Calculated properties

V$_3$Pd$_{20}$B$_6$ (space group Fm-3m) was studied in GGA-PBE, where its volume equals 13.3 Å³/atom.
Within PET-OMat-S (machine-learned potential), W3TaSi8 (space group Immm) is found to have a volume of 13.9 Å³/atom.
Within GGA-PBEsol, Mg$_3$Ag$_2$P$_2$S (space group P4/mmm) is found to have a volume of 17.6 Å³/atom.
Within DFT-LDA, ordered Sc$_{0.5}$Al$_{0.5}$N (space group P4/mmm) is found to have an electron effective mass of 0.18 m_e.
Within HSE06@PBE, ordered MoS$_{1.5}$Se$_{0.5}$ (space group P3m1) (under an applied pressure of 1.5 GPa) is found to have a theoretical smallest direct gap of 1.810 eV.
Within r2SCAN meta-GGA, tetragonal Mn2Sb (space group P4/nmm) (+3% uniaxial strain along [001], other dimensions held) is found to have a density of states within about 0.4 eV of the Fermi level of 0.598 states/eV per atom and a largest spin moment on one atom of 3.859 μB. As measured, unstrained Mn2Sb (Cu2Sb type, P4/nmm) has an ordered moment of 3.87 μB (for Mn, site M(II)).
PbGeBiAs (space group R3m) (-1.5% (10-10) biaxial strain) was studied in DFT-LDA, where its density of states within about 0.2 eV of the Fermi level equals 0.319 states/eV per atom, its mean Fermi velocity equals 10.63 10⁵ m/s, its energy relative to the unstrained cell equals 4.272 meV/atom and its mean in-plane stress, positive in tension equals -1.802 GPa.
Within HSEsol, In$_2$AlP$_2$Sb (space group P3m1) is found to have a theoretical band gap of 0.00 eV.
Within DFT-LDA, titanium orthosilicate (space group P-6m2) (ε_[1-100] = +2%, uniaxial) is found to have a lattice constant a of 5.622 Å, a lattice constant c of 8.962 Å, a density of 1.924 g/cm³, a mean distance to the nearest neighbour of 1.654 Å, a shortest distance from Ti to its first shell of neighbours of 1.784 Å and a longest distance from Ti to its first shell of neighbours of 1.796 Å.
TiNbO$_4$ (space group I-4m2) (ε_[110] = -0.8%, uniaxial) was studied in TPSS, where its density of states within about 0.2 eV of the Fermi level equals 0.524 states/eV per atom, its spin polarisation near the Fermi level equals 73.92 % and its largest spin moment on one atom equals 0.472 μB.
ordered Sn$_{0.5}$Ge$_{0.5}$Te (space group Imma) was studied in GGA-PBE (remark: doubtful: it includes the strain energy of another functional's geometry), where its formation energy equals -0.15 eV/atom.
Within PET-OMat-S (machine-learned potential), Cd$_3$PSb (space group Cmme) is found to have a formation energy of 0.09 eV/atom.
Within GFN1-xTB (tight binding), alpha-gallium oxide (+0.8% (0001) biaxial strain) is found to have a volume of 10.5 Å³/atom. In experiments on unstrained Ga2O3 (C2/m), the volume is 10.44 Å³/atom (273 K, diffraction).
Within HSE06@PBE, Pb$_2$HfSnO$_6$ (space group P4/mmm) is found to have a theoretical smallest direct gap of 3.634 eV.
Within DFT-LDA, WZrSe$_4$ (space group P-6m2) (lattice parameters set to WMoSe$_4$ values) is found to have a theoretical band gap of 0.00 eV.
ordered NiGe$_{0.125}$Si$_{0.875}$ (space group Pm) was studied in r2SCAN meta-GGA, where its formation energy equals -0.44 eV/atom.
NaGe3P3 (space group Pmc21) (-2% biaxial strain in the (001) plane) was studied in GGA-PBE, where its electron effective mass equals 0.38 m_e.
Hf$_3$GeO$_8$ (space group P4/mmm) was studied in vdW-DF-C09 (remark: doubtful: it includes the strain energy of another functional's geometry), where its formation energy equals -3.08 eV/atom.
Within DFT-LDA, Bi2RuAlO6 (space group I4/m) is found to have a density of states within about 0.2 eV of the Fermi level of 0.521 states/eV per atom, a spin polarisation near the Fermi level of -55.74 % and a largest spin moment on one atom of 0.615 μB.
Ag$_3$VO$_3$ (space group I-43m) was studied in PBE+U, where its magnetic moment equals 0.00 μB/atom.
Within GGA-PBEsol, Ti$_2$CdPb (space group Pmmm) (-0.75% (001) biaxial strain) is found to have a density of states within about 0.2 eV of the Fermi level of 0.819 states/eV per atom, a mean Fermi velocity of 3.102 10⁵ m/s, an energy relative to the unstrained cell of 1.383 meV/atom and a mean in-plane stress, positive in tension of -1.472 GPa.
WNi (space group P4/mmm) (-2.4% (001) biaxial strain) was studied in GGA-PBEsol (remark: doubtful: the average over energy may be far from the value at the Fermi level itself, and can even change the other way), where its density of states within about 0.2 eV of the Fermi level equals 1.020 states/eV per atom.
A two-dimensional structure of InSbSeTe$_2$ (-0.5% in-plane biaxial strain) was studied in HSEsol (remark: doubtful), where its ionization potential equals 5.88 eV.
Within rSCAN, lanthanum monotelluride (space group Fm-3m) (lattice parameters set to LaSe values) is found to have a density of states within about 0.2 eV of the Fermi level of 0.518 states/eV per atom and a mean Fermi velocity of 8.265 10⁵ m/s.